| Crystal | Space group | Case | expt. | Theory | Result |
|---|---|---|---|---|---|
| orthorhombic Al4 Cu2 Ni1 Pt1 | Pmm2 | - | - | DFT-r2SCAN | N(E) within ~0.2 eV of E$_F$ 0.233 states/eV per atom |
| trigonal Fe1 Li2 O2 | P-3m1 | - | - | DFT-PBE | N(E) within ~0.2 eV of E$_F$ 0.330 states/eV per atom; degree of spin polarisation around E$_F$ -100 %; largest on-site spin moment 3.538 μ_B |
| monoclinic Ga1 In1 N4 Sc2 | P2$_1$/m | -0.8% isotropic strain within the (001) plane | - | DFT-PBEsol | longest In–X distance (X = first-shell neighbor) 2.312 Å; out-of-plane strain normal to (001) 0.407 % |
| trigonal Ba1 Bi2 Mg2 | P-3m1 | - | - | DFT (LDA) | bulk elastic modulus 40 GPa |
| orthorhombic Mo2 Ta1 Ti1 | Cmm2 | - | - | MACE-MPA-0 (machine-learned potential) | wavenumber of the lowest-lying optical phonon at the Brillouin zone centre (negative if imaginary) 76.97 1/cm |
| w-boron nitride | - | - | BN (hexagonal (h-BN), P63/mmc): smallest direct gap = 6.45 eV (film, doped, 300 K, photocurrent excitation spectroscopy) | DFT-HSE06 | calculated minimum vertical band gap 9.888 eV |
| low quartz (silicon dioxide) | - | +2.4% isotropic strain within the (0001) plane | - | Tersoff (force field) | strain energy 5.056 meV per atom; average in-plane stress (tensile positive) 2.488 GPa |
| hexagonal O1 Te2 Y2 | P-6m2 | - | - | DFT-r2SCAN | heat of formation -2.15 eV atom⁻¹ |
| monoclinic ordered Si$_{0.5}$Ge$_{2.5}$N$_4$ | Pm | (001) biaxial strain, ε$_∥$ = +1.5%, ε$_⊥$ = 0 | - | DFT-r2SCAN | calculated minimum vertical band gap 2.702 eV |
| monoclinic Ge3 Ir1 Pd3 Pt2 | Pm | -1.5% isotropic strain within the (010) plane | - | r²SCAN+rVV10 | N(E) within ~0.2 eV of E$_F$ 0.272 states/eV per atom |
| orthorhombic Fe10 Tb1 V2 | Immm | - | - | DFT-PBE | heat of formation -0.07 eV atom⁻¹ |
| hexagonal S1 Te1 W1 | P-6m2 | under 6 GPa | - | r²SCAN+rVV10 | calculated bandgap 0.19 eV |